Simulation summary

formula & symmetry & system & experiment & theory & remark & result \\
\hline
Ni6Zn2Ge & P-62m & - & - & DFT-PBEsol & - & ΔH$_{f}$ -0.18 eV per atom \\
EuGa & C2/m & (001) surface, 5.2 Å film & - & DFT-r2SCAN & - & mean density of states in a window of roughly ±0.2 eV centred on E$_{F}$ 1.258 states/eV per atom; degree of spin polarisation around E$_{F}$ 29.98 %; largest single-site spin moment (m$_{max}$) 6.609 μB \\
(11-20)-oriented Rb$_{2}$AgRhCl$_{6}$ surface & P-3m1, no. 164 & 10.4 Å film & - & DFT-r2SCAN & - & surface energy per unit area 0.18 J/m2 \\
TiCoPtAl & R3m & - & - & DFT-r2SCAN & - & largest single-site spin moment (m$_{max}$) 1.667 μB \\
SrRhBi & P2$_{1}$/m, no. 11 & - & - & optB86b-vdW & - & mean density of states in a window of roughly ±0.2 eV centred on E$_{F}$ 0.526 states/eV per atom \\
MgScZr$_{2}$ & Pmm2, no. 25 & - & - & DFT-r2SCAN & - & ΔH$_{f}$ 0.02 eV per atom \\
SrZnO2 & R-3m & - & SrZnO2 (Pnma): volume = 13.90 Å³/atom (diffraction) & MACE-MPA-0+D3(BJ) (machine-learned potential) & - & average volume per atom 18.9 Å3/atom \\
Sc$_{3}$Ir$_{3}$Ge$_{2}$Si & P31m, no. 157 & - & - & rev-vdW-DF2 & - & mean density of states in a window of roughly ±0.4 eV centred on E$_{F}$ 0.345 states/eV per atom \\
IrPd$_{5}$ & P-6m2, no. 187 & - & - & PET-MAD-S 1.6 (machine-learned potential) & - & C$_{44}$ 40.40 GPa; isotropic Poisson ratio (VRH) 0.366; longitudinal acoustic velocity (polycrystalline average) 4.426 km s⁻¹; polycrystalline transverse sound velocity 2.032 km s⁻¹; Debye temperature (elastic) 277.6 K \\
Y$_{3}$NiGa$_{3}$Si$_{2}$ & P-62m, no. 189 & - & - & DFT-PBEsol & - & mean density of states in a window of roughly ±0.2 eV centred on E$_{F}$ 0.471 states/eV per atom; polycrystalline shear modulus in the Voigt-Reuss-Hill approximation 57.89 GPa; modulus of elasticity (Hill average) 144.2 GPa; C$_{11}$ 142.1 GPa; C$_{12}$ 66.62 GPa; C$_{13}$ 63.33 GPa \\
(11-20)-oriented LaAuAsH surface & P3m1, no. 156 & 8.7 Å film & - & sX-LDA & - & calculated direct band gap 0.998 eV \\
ordered LiIn$_{0.5}$Al$_{0.5}$Se$_{2}$ & I-42m, no. 121 & Ti-for-In substitution (Ti$_\text{In}$), 1 in 4 & - & DFT-PBEsol & - & calculated widest gap in the density of states around E$_{F}$ 1.265 eV; calculated energy separation between the highest filled and lowest empty states 0.000 eV \\
(100)-oriented Mg$_{2}$MnSe$_{3}$ surface & Imm2, no. 44 & 4.2 Å film & - & DFT-r2SCAN & not the ground state & CBM depth below vacuum 3.48 eV \\
(100)-oriented CaPtGeSi$_{2}$ surface & I4mm, no. 107 & 6.4 Å film & - & DFT-PBEsol & - & calculated energy gap 0.00 eV \\
MnCo2Ge & Fm-3m & - & ordered moment = 3.25 μB (for Mn, XMCD) & BEEF-vdW & - & mean density of states in a window of roughly ±0.4 eV centred on E$_{F}$ 0.356 states/eV per atom; degree of spin polarisation around E$_{F}$ 75.06 %; largest single-site spin moment (m$_{max}$) 3.032 μB \\
FeCo5 & P4/mmm & (110) surface, 3.5 Å film & - & DFT-PBEsol & - & average nearest-neighbor distance 2.338 Å; separation of the film's two opposite outermost atomic planes 1.906 Å; min. internuclear distance 2.301 Å \\
orthorhombic LaTiO$_{3}$ & Pnma, no. 62 & Ru-for-Ti substitution (Ru$_\text{Ti}$), 1 in 8 & - & DFT-HSE06 & doubtful: the cell isn't fully relaxed & mean density of states in a window of roughly ±0.4 eV centred on E$_{F}$ 0.002 states/eV per atom; total magnetization of the cell 4 μB; largest single-site spin moment (m$_{max}$) 0.724 μB \\
Co$_{2}$Al$_{3}$Si & Fd-3m, no. 227 & - & - & PET-OMat-S (machine-learned potential) & - & polycrystalline shear modulus in the Voigt-Reuss-Hill approximation 81.50 GPa; modulus of elasticity (Hill average) 205.7 GPa; C$_{11}$ 261.9 GPa; C$_{12}$ 85.19 GPa; C$_{44}$ 77.22 GPa; isotropic Poisson ratio (VRH) 0.262 \\
Zr2ZnN & Cmcm & - & - & r2SCAN+SOC & - & ΔH$_{f}$ -1.16 eV per atom \\
Li7AuN2 & Cmmm & - & - & HSE12s & - & calculated widest gap in the density of states around E$_{F}$ 0.335 eV; calculated energy separation between the highest filled and lowest empty states 0.335 eV \\
CoNiCu$_{3}$ & - & (11-20)-oriented film, about 7 Å thick, with Pt for the outermost Co & - & DFT-PBEsol & - & total magnetic moment per atom 0.29 μB per atom \\
CrPd2Au6 & C2/m & - & - & DFT (LDA) & not the ground state & mean density of states in a window of roughly ±0.2 eV centred on E$_{F}$ 0.479 states/eV per atom; degree of spin polarisation around E$_{F}$ 28.59 %; largest single-site spin moment (m$_{max}$) 3.635 μB \\
CaMg$_{5}$La$_{2}$ & C2/m, no. 12 & neutral vacancy on the La sublattice (V$_\text{La}$), 32-atom cell & - & DFT-r2SCAN & - & mean density of states in a window of roughly ±0.4 eV centred on E$_{F}$ 0.789 states/eV per atom \\
Na3Sr2CaSb2Bi & Amm2 & neutral Na vacancy (site 2 of 2), 36-atom cell & - & DFT-r2SCAN & - & average nearest-neighbor outward relaxation at the defect site -0.058 Å; displacement d$_{max}$ of the most displaced host atom 0.252 Å \\